trigonal GaAl₃SbAs₃ (P3m1), -1.2% biaxial strain in the (0001) plane by DFT-r2SCAN -> volume per atom 24.0 A^3/atom
orthorhombic ZrPdSi (Pnma), at 2 GPa by HISS -> volume per atom 16.0 A^3/atom
tetragonal SrAuP (I-4m2) by AM05 -> ΔE_f -0.83 eV atom⁻¹
L12-ordered Au₃Cu, +1% biaxial strain in the (110) plane by PET-OMat-S (machine-learned potential) -> E(ε) − E(0) 1.418 meV per atom, mean biaxial stress (tension positive) 1.408 GPa
rhombohedral CdZn₅S₄Te₂ (R3) by r²SCAN-L -> calculated direct gap E_g,dir 1.362 eV
Ag2CuSbSe4 (Pmm2) by DFT (LDA) -> electronic density of states near the Fermi level (within about 0.4 eV) 0.565 states/eV per atom
InGa2Al2P5 (I-4m2), -3% biaxial strain in the (001) plane by DFT-PBEsol -> perpendicular strain ε_⊥ along the (001) normal 2.912 %
Y4CdAuZn2 (Pmm2), +0.75% biaxial strain in the (100) plane by SevenNet-0 (machine-learned potential) -> volume per atom 24.1 A^3/atom
KAlSe2 (I4/mcm) by DFT-PBEsol -> elastic stiffness c33 90.93 GPa, elastic stiffness c44 15.17 GPa, Hill-averaged Poisson ratio 0.237, polycrystalline longitudinal sound velocity 3.682 km/s, transverse sound velocity v_t of the polycrystalline aggregate 2.162 km/s, Debye temperature from elastic wave velocities 242.7 K
monoclinic lithium orthovanadate (P2/c) by DFT-HSE06 -> calculated direct gap E_g,dir 3.860 eV, directionally averaged hole effective mass (harmonic mean) 1.363 m₀; vs observed: Li3VO4 (Pmn21): optical gap = 3.87 eV (single crystal, UV-visible transmission edge)
rhombohedral HfSnPtSe₆ (R3) by rev-vdW-DF2 -> ΔE_f -0.62 eV atom⁻¹
MgAlInS2Te2 (C2) by DFT-r2SCAN -> density 3.947 g/cm3, mean NN distance 2.429 Å, lattice parameter a 8.371 Å, unit cell dimension b 11.01 Å, c lattice constant 5.991 Å, conventional-cell β 132.3 deg
rhombohedral Ti₂GeN (R-3m) by PET-MAD-S 1.6 (machine-learned potential) (remark: without LO-TO splitting) -> maximum zone-center phonon frequency (no LO-TO splitting) 582 cm⁻¹
trigonal AlAsSiS (P3m1), -0.5% biaxial strain in the (0001) plane by HSE06+BSE -> 589 nm reflectivity 26.64 %, index of refraction n for 589 nm light 3.134
cubic Zr₃InN (Pm-3m), -3% uniaxial strain along [001] by DFT-HSE06 -> calculated energy band gap 0.00 eV
N-Nb2O5 (C2/m), +3% biaxial strain in the (100) plane by r²SCAN+rVV10 -> directionally averaged hole effective mass (harmonic mean) 8.810 m₀, E(ε) − E(0) 20.18 meV per atom, mean biaxial stress (tension positive) 7.617 GPa
trigonal Ti₃TaSe₈ (P-3m1) by r²SCAN+rVV10 -> volume per atom 22.1 A^3/atom
monoclinic B₆N₃As₂Sb (Cm) by optB88-vdW -> calculated energy band gap 0.00 eV
Sn2BiNbO6 (R3), +4.5% uniaxial strain along [11-20] by r²SCAN+rVV10 (remark: doubtful) -> electron band mass 1.05 m₀
cubic LiBa₄Nb₃O₁₂ (Im-3m) by mBJ (remark: doubtful) -> directionally averaged hole effective mass (harmonic mean) 2.165 m₀
rhombohedral Pd₈Ga₆SnGe (R3), +1% biaxial strain in the (0001) plane by WC -> electronic density of states near the Fermi level (within about 0.4 eV) 0.221 states/eV per atom
orthorhombic Y₅ScIn₂O₂ (Amm2) by DFT-PBEsol -> density 5.903 g/cm3, mean NN distance 2.523 Å, lattice parameter a 9.442 Å, unit cell dimension b 3.591 Å, c lattice constant 12.46 Å, avg. NN distance at the In site (8 neighbors) 3.125 Å
triclinic SnPbCd₂Br₄I₄ (P-1), +1.5% biaxial strain in the (100) plane by r²SCAN+rVV10 -> directionally averaged hole effective mass (harmonic mean) 1.197 m₀, E(ε) − E(0) 1.502 meV per atom, mean biaxial stress (tension positive) 0.444 GPa
Ni3Sn2Sb (Cmcm) by SCAN (remark: doubtful: it includes the strain energy of another functional's geometry) -> ΔE_f -0.29 eV atom⁻¹
orthorhombic FePtNi₂Si₅ (Imm2) by DFT-r2SCAN -> electronic density of states near the Fermi level (within about 0.2 eV) 0.385 states/eV per atom, spin polarisation in the vicinity of the Fermi level -17.55 %
monoclinic Lu₂Si₂S₇ (C2/m) by DFT-HSE06 -> calculated direct gap E_g,dir 3.094 eV
monoclinic Li₂CdSiS₂Se₂ (C2) by DFT-r2SCAN -> ΔE_f -1.06 eV atom⁻¹
Pb7S5Se2 (C2/m) by DFT-HSE06 -> calculated energy band gap 0.82 eV
cubic V₃Ag (Pm-3m) by DFT-r2SCAN -> electronic density of states near the Fermi level (within about 0.2 eV) 1.641 states/eV per atom, avg. Fermi velocity v_F 2.380 10⁵ m/s
tetragonal CaAu₂Sn₇ (I4/mmm), +2.25% uniaxial strain along [001], other dimensions held by MS0 -> electronic density of states near the Fermi level (within about 0.2 eV) 0.411 states/eV per atom
HfNi2Zn (P4/mmm) by HSEsol -> B_0 161 GPa
rhombohedral Y₂ScNi₉ (R-3m), at 6 GPa by DFT-r2SCAN -> electronic density of states near the Fermi level (within about 0.4 eV) 0.783 states/eV per atom, spin polarisation in the vicinity of the Fermi level -25.97 %, highest spin moment of any atom 0.274 μB